Simulation summary

With PBEsol, we obtain for Nb3TaO8 [C2/m, No. 12] (at 5 GPa) a density of states within about 0.4 eV of the Fermi energy of 0.438 states/eV per atom. Calculations on Hf2WSiO8 [Imm2, No. 44] with PBE yield a density of states within about 0.4 eV of the Fermi energy of 0.324 states/eV per atom. With LDA+SOC, we obtain for ReMoS2Se2 [P3m1] a density of states within about 0.4 eV of the Fermi energy of 0.387 states/eV per atom. With PBEsol, we obtain for Co3Y [R-3m, No. 166] (-2.4% biaxial strain in the (0001) plane) a density of states within about 0.4 eV of the Fermi energy of 1.324 states/eV per atom, a spin polarization around the Fermi energy of -49.12 %, a largest local magnetic moment (spin contribution) of 1.301 μ_B and a ⟨σ_∥⟩ (tension positive) of -6.054 GPa. In experiments on unstrained Co3Y (R-3m), the ordered moment is 0.65 μB (for Co, 50 K, neutron powder diffraction). Calculations on PdCuAgCo [P3m1, No. 156] with PBE yield a density of states within about 0.4 eV of the Fermi energy of 0.793 states/eV per atom, a spin polarization around the Fermi energy of -57.67 % and a largest local magnetic moment (spin contribution) of 1.821 μ_B. With r2SCAN, we obtain for V3C2 [Pnma] a density of states within about 0.4 eV of the Fermi energy of 0.564 states/eV per atom. Calculations on Sb3B5N8 [P3m1] (on the lattice of Al3B5N8) with PBE+D3(BJ) yield a density of states within about 0.4 eV of the Fermi energy of 0.141 states/eV per atom. Calculations on NbZrCN [P4mm, No. 99] (P4mm order with 17% unlike pairs) with optB88-vdW yield a density of states within about 0.4 eV of the Fermi energy of 0.383 states/eV per atom. Calculations on Mo3VSe4Te4 [Cm] with vdW-DF-C09 yield a density of states within about 0.4 eV of the Fermi energy of 0.449 states/eV per atom. Calculations on Zr3Sn3C4Ge2 [P3m1, No. 156] with LDA yield a density of states within about 0.4 eV of the Fermi energy of 0.347 states/eV per atom. With PBEsol, we obtain for Al6CuNiTi2Co2 [Pmm2, No. 25] a density of states within about 0.4 eV of the Fermi energy of 0.689 states/eV per atom. Calculations on PdCoRu2Si8 [R3m, No. 160] (at 9 GPa) with PW91 yield a density of states within about 0.4 eV of the Fermi energy of 0.336 states/eV per atom. With PBE, we obtain for SnMo6S8 Chevrel phase (+0.8% biaxial strain in the (10-10) plane) (remark: doubtful) a density of states within about 0.4 eV of the Fermi energy of 0.469 states/eV per atom. Calculations on Mn [I-43m, No. 217] with LDA yield a density of states within about 0.4 eV of the Fermi energy of 1.354 states/eV per atom, a spin polarization around the Fermi energy of 4.35 % and a largest local magnetic moment (spin contribution) of 2.751 μ_B. In the lab, it shows an ordered moment of 0.48 μB (α, for Mn, site III2, noncollinear antiferromagnetic state, Freeman-Watson form factor, neutron diffraction). With PBEsol, we obtain for Pd2PtFe9 [P4/mmm, No. 123] a density of states within about 0.4 eV of the Fermi energy of 1.153 states/eV per atom, a spin polarization around the Fermi energy of -45.16 % and a largest local magnetic moment (spin contribution) of 2.670 μ_B. With WC, we obtain for CaMn2Pb2 [I4/mmm] (spins alternating (110) planes) a density of states within about 0.4 eV of the Fermi energy of 0.666 states/eV per atom and a largest local magnetic moment (spin contribution) of 3.836 μ_B. With LDA, we obtain for PdCoSi4 [R-3m, No. 166] a density of states within about 0.4 eV of the Fermi energy of 0.243 states/eV per atom. With PW91, we obtain for Co4B3 [C2/c, No. 15] a density of states within about 0.4 eV of the Fermi energy of 0.958 states/eV per atom. With PBEsol, we obtain for ZrHfAs2P2 [Pm, No. 6] (+2.4% uniaxial strain along [100]) a density of states within about 0.4 eV of the Fermi energy of 0.167 states/eV per atom. Calculations on PtCo3SiGe [Pm, No. 6] with r2SCAN yield a density of states within about 0.4 eV of the Fermi energy of 0.537 states/eV per atom, a spin polarization around the Fermi energy of -35.48 % and a largest local magnetic moment (spin contribution) of 1.407 μ_B. Calculations on Hf5S6Se2Te2 [Cm, No. 8] with optB88-vdW (remark: doubtful) yield a density of states within about 0.4 eV of the Fermi energy of 0.116 states/eV per atom. With PBEsol, we obtain for CuV2S4 [Fd-3m] (-3% biaxial strain in the (110) plane, other dimensions held) (remark: doubtful: the average over energy may be far from the value at the Fermi level itself, and can even change the other way) a density of states within about 0.4 eV of the Fermi energy of 0.686 states/eV per atom. Calculations on Ni12HgAl3 [P4/mmm] with LDA yield a density of states within about 0.4 eV of the Fermi energy of 1.037 states/eV per atom, a spin polarization around the Fermi energy of -20.42 % and a largest local magnetic moment (spin contribution) of 0.213 μ_B. With revPBE, we obtain for FeNiO2 [C2/m] (-1% biaxial strain in the (100) plane) (remark: doubtful) a density of states within about 0.4 eV of the Fermi energy of 0.760 states/eV per atom. Calculations on Ag5In3O4 [C2/m, No. 12] (at 3 GPa) with LDA yield a density of states within about 0.4 eV of the Fermi energy of 0.305 states/eV per atom. With PBE, we obtain for PtTiSi2 [Pmmm, No. 47] (-3.6% uniaxial strain along [010]) a density of states within about 0.4 eV of the Fermi energy of 0.541 states/eV per atom. Calculations on Al2Nb3Ti3C4 [P-3m1, No. 164] (+3% biaxial strain in the (10-10) plane) with optB86b-vdW yield a density of states within about 0.4 eV of the Fermi energy of 0.343 states/eV per atom. Calculations on NbTaC2 [Imma, No. 74] with r2SCAN (remark: doubtful) yield a density of states within about 0.4 eV of the Fermi energy of 0.324 states/eV per atom. Calculations on NbTa5C6 [P-6, No. 174] with BLYP yield a density of states within about 0.4 eV of the Fermi energy of 0.497 states/eV per atom. Calculations on NiFe3Li4O8 [R-3m, No. 166] (-3.6% biaxial strain in the (0001) plane) with WC yield a density of states within about 0.4 eV of the Fermi energy of 0.575 states/eV per atom, a spin polarization around the Fermi energy of -59.16 % and a largest local magnetic moment (spin contribution) of 1.224 μ_B. With PBE, we obtain for Sr4Sn3 [I-43d] (on the lattice of Sr4Bi3) a density of states within about 0.4 eV of the Fermi energy of 1.177 states/eV per atom. Calculations on spinel GeFe2O4 with optB86b-vdW yield a density of states within about 0.4 eV of the Fermi energy of 0.467 states/eV per atom, a spin polarization around the Fermi energy of -98.95 % and a largest local magnetic moment (spin contribution) of 3.555 μ_B. As measured, it has an ordered moment of 3 μB (for Fe, give or take 0.1, in a non-coplanar order with six propagation vectors, by neutron diffraction, on a single crystal).